compound, space group, system, theory, computed band gap [eV], experiment
GaS (gallium(II) sulfide), #166, "ultrathin sheet, number of layers: 3", r²SCAN+rVV10, 2.22, "GaS (3-layer polytype, R-3m): band gap 2.55 eV (film, room-temperature photoluminescence)"